First-principles data

S₈SnTi₂Zr in P2 by rev-vdW-DF2 => mean interlayer distance 5.750 Å
O₃Sc₂ in R3̄c, (0001) surface plane, 4.7 Å thick film by DFT (PBEsol) => electron affinity (EA) 1.48 eV
TaSi2 in Fddd, (001) surface, 10.8 Å film by DFT (PBE) => workfunction 4.30 eV; vs lab value: TaSi2 (P6422): work function = 4.75 eV
D019 Ti3Sn in P63/mmc, (0001) surface, 4.7 Å film by DFT (PBE) => N(E) within ~0.2 eV of EF 1.997 states/eV per atom
O₃S₃Y₄ in Pm by DFT (PBEsol) (remark: doubtful) => directionally averaged hole effective mass (harmonic mean) 1.234 m_e
AlAs₂B₃P₂ in Cm, (010) surface plane, 5.1 Å thick film by DFT (PBEsol) => average nearest-neighbor distance ⟨dNN⟩ 2.018 Å, slab thickness d between the centres of the outermost atoms 4.246 Å, shortest nearest-neighbor distance 1.869 Å
Ga5AlSb6 in P3m1, neutral Al interstitial, 36-atom cell by r²SCAN+D4 => calculated widest gap in the density of states around EF 0.522 eV, calculated energy of the lowest unoccupied state relative to the highest occupied state 0.000 eV
HfSe₁₀Zr₄ in R3̄m, point defect Va_Se× (site 5 of 5), 45-atom supercell by DFT (PBEsol) => avg. 1NN radial relaxation around the defect (+ outward, − inward) 0.004 Å, maximum atomic displacement in the host lattice 0.477 Å
CdHgTe₃Zn in Cm by DFT (PBE) => a 15.20 Å, b-axis lattice constant 4.579 Å, cell parameter along the c axis 6.501 Å, crystallographic density Dx 6.181 g/cm3, average nearest-neighbor distance ⟨dNN⟩ 2.745 Å, interaxial angle β in the conventional cell 115.3 degrees
GeN₄Si₂ in P2₁/m by GLLB-SC => calculated band gap Eg 5.74 eV
ZrTi3O8 in C222, neutral O vacancy (site 3 of 3), 36-atom cell by DFT (r2SCAN) (remark: doubtful: the moment doesn't fit the electron count, so bands are partly filled on this k-mesh) => M_tot per cell 1.551 Bohr magnetons, highest spin magnetic moment among all atomic sites 0.180 Bohr magnetons
Sc5InN6 in P2/m, neutral N vacancy (site 4 of 4), 24-atom cell by DFT (PBEsol) => avg. 1NN radial relaxation around the defect (+ outward, − inward) 0.071 Å, maximum atomic displacement in the host lattice 0.076 Å
rock-salt AsSc in Fm3̄m, point defect Va_Sc×, supercell of 32 atoms, under arsenic-rich conditions by DFT (PBEsol) => E_form 2.57 eV
GeHfO₆SnZn in R3 by DFT (r2SCAN) => directionally averaged hole effective mass (harmonic mean) 2.353 m_e
2H-MoTe₂, point defect As_Te, 1 out of 16 by rev-vdW-DF2 => calculated widest gap in the density of states around EF 0.271 eV, calculated energy of the lowest unoccupied state relative to the highest occupied state 0.000 eV; vs lab value: undoped MoTe2 (2H, P63/mmc): band gap = 1.0 eV
H₂MnO₂, freestanding sheet by DFT (PBEsol) => electron affinity (EA) 1.65 eV